Computed values

compound  symmetry  theory  max. atomic fraction in aqueous or gaseous species (O and H not counted, pH = 5 to 9, E = 0.6 to 1 V) [%]  V(O-containing solid products)/V(parent) at the parent's least stable point for pH = 5 to 9 and E = 0.6 to 1 V  highest energy above the Pourbaix hull in the window pH 5 to 9, 0.6 V to 1 V [eV per atom]  base-10 logarithm of the highest molal solubility between pH 5 and 9 and between 0.6 and 1 V
Nb4 O13 Pb3  R3m, no. 160  a Pourbaix diagram (r2SCAN+rVV10, with tabulated energies of ions and oxides)  14  0.8  0.03  -1.8
laurionite-type Pb(OH)I  -  a Pourbaix diagram (r2SCAN, with tabulated energies of ions and oxides)  100  0.0  0.06  -3.8
F6 Sr2 Zn1  I4/mmm, no. 139  a Pourbaix diagram (r2SCAN, with tabulated energies of ions and oxides)  100  0.2  0.31  0.00
F2 O4 Pb2 S1  C2/c, no. 15  a Pourbaix diagram (r2SCAN, with tabulated energies of ions and oxides)  100  0.9  0.09  -0.20
I1 O4 P1 Pb2  P-1, no. 2  a Pourbaix diagram (r2SCAN, with tabulated energies of ions and oxides)  100  0.7  0.04  0.00